Compound  Space group  observed  Method  Volume [Å^3/atom]
cubic cesium tantalate  Fd-3m  -  r2SCAN+rVV10  15.8
monoclinic gadolinium tantalate  P2/c  volume 12.61 Å³/atom (diffraction)  r2SCAN  12.6
tetragonal barium sulfate  I41/amd  BaSO4 (Pnma): volume 14.46 Å³/atom (diffraction)  r2SCAN  14.4
hexagonal RbB4N4  P-6m2  -  r2SCAN  19.9
tetragonal Zn6Pd2Rh6Te  P-4m2  -  r2SCAN  14.5
Mg2CdO3  C2/m  -  r2SCAN+rVV10  10.6
rhombohedral Mg2BiSb3I4  R3m  -  HSE06+D3  33.0
trigonal Zr6U3C7N2  P-31m  -  r2SCAN  13.6